Simulation summary

chalcopyrite MgSiN2 | PET-MAD-S 1.6+D3(BJ) (machine-learned potential) | average volume per atom: 10.4 Å3/atom
YRuZnSi2 (I-4m2) | AM05 | average volume per atom: 16.1 Å3/atom
Cr3VB2 (Fmm2, no. 42), +0.8% uniaxial strain along [001] | vdW-DF3-opt2 | average volume per atom: 9.6 Å3/atom
Zn2MgSe3 (P3m1, no. 156) | PBEsol | average volume per atom: 23.6 Å3/atom
face-centered cubic Pd | optB88-vdW | average volume per atom: 15.4 Å3/atom; vs measured: volume = 14.75 Å³/atom (diffraction)
BeCN2 (I-4m2, no. 119), +4.5% biaxial strain in the (001) plane | PBEsol | average volume per atom: 10.1 Å3/atom
ordered Sc2Se1.5S0.5Te (C2, no. 5), -2% biaxial strain in the (010) plane | r2SCAN | average volume per atom: 25.9 Å3/atom
V2HfS4Se2 (P-3m1, no. 164) | vdW-DF2 | average volume per atom: 22.7 Å3/atom
Si3Ge2Sn (P3m1, no. 156) | PBEsol | average volume per atom: 23.1 Å3/atom
Cd2MgO3 (P-3m1, no. 164) | LDA | average volume per atom: 11.3 Å3/atom
Cu3Ir2Pt (P-6m2, no. 187), +1.5% biaxial strain in the (0001) plane | rev-vdW-DF2 | average volume per atom: 13.8 Å3/atom
Ba2ZnO3 (Immm) | PBEsol | average volume per atom: 17.1 Å3/atom; vs measured: Ba2ZnO3 (C2/c): volume = 17.36 Å³/atom (diffraction)